GW (G₀W₀@PBE) run on Li2CuI3 (space group P-3m1) finished: computed smallest direct gap = 2.815 eV
DFT (r2SCAN) run on Nb4IrCu3 (space group P4/mmm), on the lattice of Zr4IrCu3 finished: computed band gap = 0.00 eV
DFT (r2SCAN) run on Ta5W3C8 (space group R-3m) finished: energy of formation = -0.38 eV per atom
HSE06@PBE run on BaAl2HfO6 (space group R32) finished: computed smallest direct gap = 5.095 eV
DFT-PBEsol run on SnS2, sheet (remark: without LO-TO splitting) finished: top optical phonon = 354 cm⁻¹
PBE+U run on ordered HTa0.5Nb0.5O3 (space group R3) finished: mean electron mass = 0.68 electron masses
DFT-PBE run on Ti3Sb (space group Pm-3n) finished: density = 6.198 g/cm³, mean distance to the nearest neighbour = 2.687 Å, lattice constant a = 5.220 Å, mean distance from the Ti site to its 14 nearest neighbours = 3.033 Å [lab value: a = 5.223 Å (polycrystal, 295 K, powder X-ray diffraction)]
DFT-PBEsol run on Ge2SiN4 (space group Cc), +3% biaxial strain in the (100) plane, other dimensions held finished: mean electron mass = 0.26 electron masses